Computed values

HAlO2 (Cmc21), neutral O vacancy (4-fold site), under +0.8% of biaxial strain in the (010) plane, 32-atom cell; HSE06@PBE; computed widest gap near the Fermi level: 4.444 eV; computed gap between filled and empty levels: 4.444 eV
MgZn2O3 (P3m1); PBEsol0; computed widest gap near the Fermi level: 3.586 eV; computed gap between filled and empty levels: 3.586 eV [observed: MgZn2O3 (alloy, P63mc): band gap 3.99 eV (film, optical transmission)]
ordered K0.75Li0.25Ge (Pnma, #62), Na at the K position (16-fold site), 1 in every 12 substituted; PBE; computed widest gap near the Fermi level: 1.017 eV; computed gap between filled and empty levels: 1.017 eV
ordered WSe1.25Te0.75 (Pm, #6), neutral missing Te atom (site 2 of 3), 24-atom simulation cell; PBE0; computed widest gap near the Fermi level: 1.575 eV; computed gap between filled and empty levels: 1.575 eV